HSE06 hybrid DFT predicts that ordered Hg₀.₄Zn₀.₆S₀.₈Se₀.₂ (No. 119) has a V/N of 23 Å^3/atom. PET-OMat-S+D3(BJ) (machine-learned potential) predicts that GaBAsSb (No. 24) has a bulk modulus B0 of 80 GPa. r2SCAN meta-GGA gives CaCs₂I₃Cl (No. 71) a crystal density of 3.679 g cm⁻³, a nearest-neighbor distance averaged over all atoms of 3.218 Å, an a-axis length of 5.395 Å, a length of lattice vector b of 6.141 Å, a unit-cell edge length c of 19.67 Å and an average nearest-neighbor distance for iodine atoms of 3.132 Å. r2SCAN meta-GGA gives NaGaGeSe3S (P1) a mean electronic dielectric constant ε∞ of 5.160 and a directionally averaged long-wavelength refractive index of 2.272. PET-MAD-S 1.6 (machine-learned potential) gives Rb2PdS2 (Immm) a V/N of 26 Å^3/atom. HSE06 hybrid DFT gives CdBeSSe (No. 25) a computed VBM–CBM gap of 2.5 eV. r2SCAN meta-GGA predicts that ordered CdSe₀.₂₅Te₀.₇₅ (No. 123) has a crystal density of 7.024 g cm⁻³, a nearest-neighbor distance averaged over all atoms of 2.916 Å, an a-axis length of 4.232 Å, a unit-cell edge length c of 12.03 Å and a mean bond length between the Cd site and its 6 nearest neighbours of 2.998 Å. MVS gives BaSr3Hf4O12 (P4/mmm) (remark: doubtful) a directional harmonic mean hole mass ⟨1/mh*⟩⁻¹ of 1.413 mₑ. optB88-vdW gives ZrGaInZnN₄ (No. 6) a directional harmonic mean hole mass ⟨1/mh*⟩⁻¹ of 0.296 mₑ. r2SCAN meta-GGA predicts that Mg2SeTe (P4/mmm) has a lowest zone-centre optic mode frequency (negative when imaginary) of 36.48 1/cm. r2SCAN meta-GGA predicts that ordered Zn₀.₅Cd₀.₅AlGaO₄ (No. 12) has a me* of 0.29 mₑ. r2SCAN meta-GGA gives GaTi₃C (No. 63) (uniaxial strain ε = -2.4% along [001]) (remark: without LO-TO splitting) a highest-frequency Γ mode without LO–TO splitting of 654 1/cm. DFT-LDA gives InCu₃Au₂ (No. 189) a V/N of 14 Å^3/atom. PBEsol+DMFT gives Au₃Ti₂Ca (No. 123) a computed VBM–CBM gap of 0.0 eV. DFT-LDA gives Co₄RhV (No. 216) (remark: doubtful) a magnetic moment per atom of 0.9 Bohr magnetons per atom. r2SCAN+rVV10 predicts that ordered SnS₀.₅Se₁.₂₅Te₀.₂₅ (No. 156) has a lowest zone-centre optic mode frequency (negative when imaginary) of 14.83 1/cm. r2SCAN+D3(BJ) predicts that tetragonal BiOI has a ΔHf of -1.2 eV per atom. DFT (PBEsol) gives antifluorite Mg₂C (+2.25% (110) biaxial strain) a lowest zone-centre optic mode frequency (negative when imaginary) of 345.3 1/cm. HSE06 hybrid DFT predicts that Ru₅Ta (No. 65) has a computed VBM–CBM gap of 0.0 eV. r2SCAN meta-GGA gives Pb2AsI (R-3m) an a-axis length of 4.430 Å, a unit-cell edge length c of 23.54 Å, a crystal density of 7.673 g cm⁻³ and a nearest-neighbor distance averaged over all atoms of 3.114 Å. TM predicts that Al₈La₃Sr (No. 156) has a D(E) averaged from about 0.4 eV below to about 0.4 eV above EF of 0.603 states/eV per atom. HSE06 hybrid DFT predicts that CuYMgAsP (No. 8) has a ΔHf of -1.0 eV per atom. Measurements on RbH (Fm-3m) find an optical gap of 4.91 eV (at an unstated temperature, by optical transmission). RS-DDH gives RbH (No. 194) a computed VBM–CBM gap of 5.3 eV. r2SCAN meta-GGA gives HfRb₂Cl₂I₄ (No. 12) (uniaxial strain ε = +0.5% along [100]) an energy relative to the unstrained structure of 0.064 meV/atom and an axial stress under uniaxial loading (tensile positive) of 0.105 GPa. HSE06 hybrid DFT gives MoZrN₂ (No. 59) a computed VBM–CBM gap of 0.0 eV. DFT (PBEsol) gives B₃P₂Sb (No. 115) (remark: without LO-TO splitting) a highest-frequency Γ mode without LO–TO splitting of 745 1/cm. DFT (PBEsol) gives LaPtGe₂Sn (No. 107) (remark: without LO-TO splitting) a highest-frequency Γ mode without LO–TO splitting of 230 1/cm. r2SCAN meta-GGA predicts that InPtZr (No. 216) (remark: without LO-TO splitting) has a highest-frequency Γ mode without LO–TO splitting of 174 1/cm. HSE06 hybrid DFT gives Sn₂Cd₂HgTe₅ (No. 44) a computed VBM–CBM gap of 0.0 eV. Measurements on BiSeBr (Pnma) find a density of 6.94 g/cm³ (298 K, X-ray). HSE06+D3 predicts that BiSeBr (No. 11) has an a-axis length of 6.451 Å, a length of lattice vector b of 4.150 Å, a unit-cell edge length c of 7.343 Å, a crystal density of 6.214 g cm⁻³, a nearest-neighbor distance averaged over all atoms of 2.875 Å and an interaxial angle β in the conventional cell of 90.86 degrees. DFT (PBEsol) gives TiAl₂MgO₆ (No. 146) a ΘD (elastic) of 827.4 K. r2SCAN meta-GGA predicts that B₂AsP (No. 26) has a frequency of the highest optical mode at Γ in the computed cell of 787.9 1/cm and a mixing enthalpy with respect to P63mc BP and P63mc BAs of 8.456 meV/atom.